First-principles data

crystal  symmetry  system  theory  remark  result  experiment
trigonal TiPt2SSe5  #156  -  LDA  -  density of states within about 0.2 eV of the Fermi level 0.214 states/eV per atom  -
tetragonal AuAl8  #139  +1.5% equibiaxial strain in (100)  WC  -  density of states within about 0.2 eV of the Fermi level 0.334 states/eV per atom  -
tetragonal HfCo2Ga  #131  -  SCAN+rVV10  doubtful: it includes the strain energy of another functional's geometry  energy of formation -0.4 eV per atom  -
Ru2CoNiAl4  P4mm  -  vdW-DF3-opt1  -  calculated band gap 0.0 eV  -
orthorhombic MnTe2 (manganese ditelluride)  #64  -0.8% equibiaxial strain in (001)  rev-vdW-DF2  -  net moment 0.9 μB per atom  -
C10H8N2S2  P21/c  at 2 GPa  HISS  -  calculated smallest direct gap 4.070 eV; hole mass (harmonic mean over directions) 1.027 m_e  -
rhombohedral YSc2Ga2N5  #160  -  r2SCAN  -  hole mass (harmonic mean over directions) 0.696 m_e  -
trigonal Ni2PtCu4Al3  #156  at a pressure of 16 GPa  r2SCAN  -  volume 13 Å³ per atom  -
MgTiO3  P4mm  -  PBEsol  doubtful: it includes the strain energy of another functional's geometry  energy of formation -2.8 eV per atom  MgTiO3 (R-3): formation enthalpy -1570 kJ/mol, or -3.26 eV/atom (298 K, Kubaschewski's thermochemical tables)
monoclinic CuNCO  #11  -  LDA  doubtful  hole mass (harmonic mean over directions) 1.494 m_e  -
rhombohedral BaIn2SnO6  #148  lattice parameters set to SrIn2SnO6 values  r2SCAN  doubtful  hole mass (harmonic mean over directions) 1.950 m_e  -
Ta5Mo  Cmmm  at 8 GPa  r2SCAN  -  volume 17 Å³ per atom  -
tetragonal K2TiFCl4  #123  -  SevenNet-0 (machine-learned potential)  -  elastic constant C44 7.52 GPa; Poisson's ratio (Hill average) 0.279; longitudinal speed of sound in a polycrystal 3.711 km/s; transverse speed of sound in a polycrystal 2.054 km/s; elastic Debye temperature 225.6 K  -
triclinic C4H4BI3N2  #2  -  rVV10  doubtful  mean electron mass 2.89 electron masses  -
monoclinic Ag3TiF7  #8  -  B3LYP  -  calculated band gap 3.2 eV  -
Cu2InGaSe4  I-4  -  PBEsol  -  energy of formation -0.3 eV per atom  -